Simulation summary

r²SCAN run on orthorhombic Ca2Ru4Ge2AsP (Amm2) finished: mean distance from P to its 5 nearest neighbours = 2.376 Å
HSE06 run on rhombohedral Y6WO12 (R-3), +2.4% strain along [0001], no Poisson relaxation finished: theoretical smallest direct gap = 4.811 eV, energy relative to the unstrained cell = 6.067 meV/atom, uniaxial stress, positive in tension = 5.774 GPa
EAM (force field) run on orthorhombic Mg2Pd2Al (Immm) (remark: doubtful: it relaxed to a cell whose proportions differ from the given one's by over 8%) finished: volume = 19.2 Å³ per atom
TASK run on tetragonal GaB2N2P (I-4m2) finished: hole mass (harmonic mean over directions) = 0.323 m_e
SevenNet-l3i5+D3(BJ) (machine-learned potential) run on rhombohedral LaFCl2 (R3m) finished: highest zone-centre vibration of the computed cell = 357.5 cm⁻¹
HSEsol run on orthorhombic IrPt (Pmma), in the CoPt lattice (remark: doubtful) finished: mean Fermi velocity = 4.259 10⁵ m/s
PBEsol run on tetragonal ZrSe (P4/nmm) finished: volume = 19.6 Å³ per atom
PET-OMAD-S (machine-learned potential) run on cubic MgZn2Ir (Fm-3m) finished: formation energy = -0.27 eV per atom
LDA run on tetragonal IrCu8 (I4/mmm) (remark: doubtful: it includes the strain energy of another functional's geometry) finished: formation energy = 0.06 eV per atom
PBEsol run on antiperovskite Rb3OBr finished: electron effective mass = 0.29 electron masses
r²SCAN run on orthorhombic TaNb3Mo4 (Pmmm) finished: density of states within about 0.2 eV of the Fermi level = 0.590 states/eV per atom
r²SCAN run on monoclinic YScO4 (Cm), pressurized to 9 GPa finished: volume = 11.2 Å³ per atom
PBEsol run on tetragonal Pt2CuAl (P4/mbm), in the Pt2PdAl lattice finished: density of states within about 0.4 eV of the Fermi level = 0.394 states/eV per atom
HSE06 run on tetragonal PTO, biaxial ε∥ = +4.5%, (110) plane finished: volume = 14.5 Å³ per atom; vs measured: unstrained PbTiO3 (P4mm): volume = 12.63 Å³/atom (diffraction)
r²SCAN run on triclinic Be2SnPbPAs3 (P1) finished: energy of mixing from Be2Sn2PAs3 and Be2Pb2PAs3 in the C2 structure = 1.474 meV/atom
LDA run on hexagonal SrAg2Al3 (P6/mmm) finished: volume = 19.1 Å³ per atom
LDA run on hexagonal Ni2GeSb (P-6m2) finished: mean Fermi velocity = 6.301 10⁵ m/s
r²SCAN run on orthorhombic Sc3Te (Cmcm) finished: elastic Debye temperature = 331.2 K
TPSS run on tetragonal K2NiCl4 (P4/mmm), in the K2PtCl4 lattice finished: theoretical smallest direct gap = 0.574 eV
r2SCAN+rVV10 run on rhombohedral Ge6SiC (R3m), -1% strain applied along the [0001] axis finished: density of states within about 0.2 eV of the Fermi level = 0.059 states/eV per atom, energy relative to the unstrained cell = 1.179 meV/atom, uniaxial stress, positive in tension = -1.950 GPa
HSE06 run on monoclinic Al4Se3O2 (C2/m) finished: volume = 16.2 Å³ per atom
PBEsol run on ScAlSi (I4/mmm), on the lattice of ScAlGe finished: phonon-limited resistivity at 300 K = 23.7 μΩ cm
DD-PBE0 run on h-boron nitride (P63/mmc) finished: theoretical smallest direct gap = 6.852 eV; vs measured: BN (hexagonal layered, P63/mmc): smallest direct gap = 6.36 eV (film, 300 K, photocurrent excitation spectroscopy)
SG4 run on Ba3SrCa2F6 (C2/m) finished: formation energy = -2.82 eV per atom
SevenNet-0 (machine-learned potential) run on La2InGe (Fm-3m) finished: volume = 29.3 Å³ per atom
PBEsol+DMFT run on Ba2CrNbSO5 (I4mm) (remark: not the ground state) finished: largest lasting moment of a d shell in the paramagnet = 2.958 μB, largest instantaneous moment of a d shell = 3.121 μB
HSE06 run on La6AsP3 (Cm) finished: volume = 32.5 Å³ per atom
r2SCAN+D3(BJ) run on rhombohedral Y5C (R-3m) finished: volume = 27.9 Å³ per atom
PBEsol+D3(BJ)-ATM+SOC run on cubic Fr2TlInI6 (Fm-3m) finished: volume = 43.5 Å³ per atom
HSE06 run on KSrBi (F-43m) finished: theoretical smallest direct gap = 1.481 eV
r²SCAN run on orthorhombic SrMg2BiSb (Cmcm) (remark: doubtful: the cell and its end members may not have kept one structure) finished: energy of mixing from SrMg2Bi2 and SrMg2Sb2 in the I4/mmm structure = 1.218 meV/atom
PET-MAD-S 1.6 (machine-learned potential) run on rhombohedral AlBN2 (R3m) finished: volume = 8.1 Å³ per atom